Simulation summary

Formula  Space group  Case  experiment  Functional  Volume [Å³ per atom]
Sn4SSe3  R-3m  -3.6% uniaxial strain along [1-100]  -  LDA  24.7
ordered In0.5Al0.5N  Pmc2_1, #26  -0.8% biaxial strain in the (010) plane  -  SevenNet-0 (machine-learned potential)  13.0
MgSnTe2  R-3m, #166  at 1 GPa  -  PBEsol  28.0
HfSe  I4_1md, #109  -  -  optB86b-vdW  19.2
ScRhIr2  P4/mmm, #123  -  -  optB88-vdW  15.3
RhPt5  P2/m, #10  -  -  PBEsol  14.8
Al6P3AsSb2  P3m1, #156  -  -  r2SCAN  23.7
LaInSi2  P-3m1  -  -  PBEsol  22.9
In4GaP4Bi  Imm2, #44  -  -  GFN1-xTB (tight binding)  28.0
ZrSnSSe3  Cm, #8  -  -  HSE06+D3(BJ)  23.6
AgGaSe2  P-4m2, #115  +2.4% uniaxial strain along [110]  unstrained AgGaSe2 (I-42d): volume 24.42 Å³/atom (diffraction)  PBEsol  24.4
Pb2CdSnTe4  R3m, #160  +1% uniaxial strain along [0001]  -  SevenNet-l3i5 (machine-learned potential)  33.2
CdAu2Sn  Pm, #6  -  -  PBEsol  20.3
Si5C3Ge2  I-4m2, #119  +0.8% biaxial strain in the (001) plane  -  HSE06  14.0
CaPbHf2O6  Imm2, #44  -  -  SevenNet-0 (machine-learned potential)  13.6
BaMg2Sb2  I4/mmm, #139  -  BaMg2Sb2 (P-3m1): volume 31.92 Å³/atom (diffraction)  PBEsol  29.8
InSbSeTe2  C2/m, #12  -  -  HSE06+D3(BJ)  28.3
InGaAlP3  Cm, #8  -  -  AM05  21.9
BeCd3STe3  P3m1, #156  -  -  MACE-MPA-0 (machine-learned potential)  30.9
W4ZnGeC2  P-6m2, #187  -  -  LDA  12.7
ZnTa2O6  Imm2, #44  -  ZnTa2O6 (Pbcn): volume 11.32 Å³/atom (diffraction)  PBEsol  12.0
Hf2Ti3Ir  R-3m, #166  -  -  r2SCAN  18.0
Ti3MoSi2  Fmm2  -1% uniaxial strain along [010]  -  MACE-MPA-0 (machine-learned potential)  15.0
Ga3AlNSb3  Pmm2, #25  -  -  r2SCAN+SOC  23.7
Ti4V2C3  P31m, #157  -  -  r2SCAN  12.3
Ag2Al  Fm-3m, #225  -  -  EAM (force field)  19.5
ordered Cs0.5Rb0.5VN2  F-43m, #216  -2% uniaxial strain along [110]  -  PET-OMAD-S (machine-learned potential)  17.4
BaCd4La  F-43m  -  -  BEEF-vdW  29.5
BeCd2O3  Imm2  -  -  r2SCAN  12.3
P2Se3  P-3m1, #164  -  -  rev-vdW-DF2  21.4
2-MnP4  -  -1% biaxial strain in the (010) plane  unstrained MnP4 (P-1): volume 14.61 Å³/atom (diffraction)  MACE-MPA-0+D3(BJ) (machine-learned potential)  13.6
AlB4N5  I-4, #82  -  -  TM  6.7